Calculations on a neutral missing Sn atom (v_Sn) in SnInPd [P3m1] (27-atom cell, from the pure elements) with WC (remark: doubtful: it includes the strain energy of another functional's geometry) yield a defect formation energy of 0.7 eV.
Calculations on Sn at the Ga position (Sn_Ga) in AlGaO3 [R-3] (1 in 8) with PBE yield a calculated largest gap near EF of 3.030 eV and a calculated energy gap between occupied and unoccupied states of 0.000 eV. When AlGaO3 (alloy, R-3c) is measured, the band gap is 6.45 eV (film, XPS energy-loss onset).
With PBE, we obtain for a (1 1 0)-oriented surface of B2 cobalt aluminide [Pm-3m] (4.0 Å film) a nearest-neighbor distance averaged over all atoms of 2.472 Å, a vertical distance between the film's topmost and bottommost nuclei of 2.184 Å and a minimum nearest-neighbour distance of 2.472 Å.
With MEAM (force field), we obtain for a (0 0 1)-oriented surface of MoPt2-type Ni2V (11.3 Å film) a surface energy per unit area of 2.4 J m⁻².
Calculations on a (11-20)-oriented surface of SnTi2 [P6_3/mmc] (9.4 Å film) with PBE yield a near-Fermi-level density of states (DOS, window half-width ≈ 0.2 eV) of 0.922 states/eV per atom.
Calculations on AlBN2 [R3m] with HSE06 yield a calculated bandgap of 4.4 eV.
With PBE, we obtain for MgZn3S3Te [Amm2] a me* of 0.17 m₀.
With rev-vdW-DF2, we obtain for CrSi2-type tantalum digermanide (remark: doubtful: it includes the strain energy of another functional's geometry) an E_form of -0.2 eV per atom.
Calculations on ZrHfCo4Si4 [C2/m] with r²SCAN yield a near-Fermi-level density of states (DOS, window half-width ≈ 0.2 eV) of 0.429 states/eV per atom.
With rev-vdW-DF2, we obtain for Nb at the Pt position (Nb_Pt) (site 4 of 4) in Pt4S3Se5 [P3m1] (1 in 12) an energy of substitution of -0.7 eV.
With LDA, we obtain for I at the Se position (I_Se) (site 1 of 3) in a sheet of antimony selenide (16.7% I) (remark: doubtful: the moment doesn't fit the electron count, so bands are partly filled on this k-mesh) a net spin magnetic moment per cell of 0.714 Bohr magnetons and a maximum local spin moment of 0.191 Bohr magnetons.
Calculations on a (1 1 0)-oriented surface of Ru2TaTi [P4/mmm] (8.7 Å film) with r2SCAN+rVV10 yield an E_vac − EF of 4.7 eV.
With HSEsol, we obtain for a (11-20) film of NaYF4 (about 8 Å thick ({110} on the underlying cubic axes)) an IP of 9.0 eV.
With PBE, we obtain for tetragonal BaFe2As2 [I4/mmm] (remark: doubtful) a lattice parameter a of 3.964 Å, a unit-cell parameter c of 12.58 Å, a density of 6.701 g/cm³, a nearest-neighbor distance averaged over all atoms of 2.538 Å and a minimum nearest-neighbour distance of 2.320 Å. Experiment gives BaFe2As2 (I4/mmm) a = 3.962, c = 13.017 Å (tetragonal ThCr2Si2-type, powder, 297 K, X-ray diffraction).
Calculations on a (0 0 1)-oriented surface of zinc tungstate [P2/c] (10.0 Å film) with PBEsol yield an IP of 7.8 eV.
With r²SCAN, we obtain for a (110)-cut slab of iron (about 11 Å thick, with Ir for the outermost Fe) (remark: doubtful) an E_vac − EF of 5.0 eV.
With PBE, we obtain for K4Li2AsP [Amm2] an average distance from P to its 2 nearest neighbors of 2.397 Å.
With PET-MAD-S 1.6 (machine-learned potential), we obtain for a (11-20)-oriented surface of Sn2AuPd [P-3m1] (4.2 Å film) a surface energy per unit area of 0.7 J m⁻².
With PBEsol, we obtain for a neutral missing Al atom (v_Al) in aluminum phosphide [I-4m2] (under -2% of biaxial strain in the (001) plane, 32-atom cell) an average displacement of first-nearest-neighbor atoms away from the defect site of -0.258 Å and a largest atomic shift in the host crystal of 0.336 Å.
With PBE, we obtain for the (010) surface of TiMoAl6 [C2/m] (5.7 Å film) a near-Fermi-level density of states (DOS, window half-width ≈ 0.2 eV) of 0.649 states/eV per atom.
Calculations on Sn8AuPt [C222] with PET-MAD-S 1.6 (machine-learned potential) yield a bulk modulus of 54 GPa.
With PET-MAD-S 1.6 (machine-learned potential), we obtain for Pb at the Bi position (Pb_Bi) in RuBiO3 [R3c] (1 in 6) an energy of substitution of -0.2 eV.
Calculations on the (11-20) surface of GaAlN2 [P3m1] (7.9 Å film) with HSE06@PBE yield a calculated min. direct gap of 3.420 eV.
Calculations on a sheet of ZrS2 [P63/mmc] (1 layer) with PBE+D3(BJ) yield an IP of 6.9 eV. Measurements on ZrS2 (P-3m1) find an ionisation energy of 6.9 eV (single crystal, (001) face, photoemission threshold).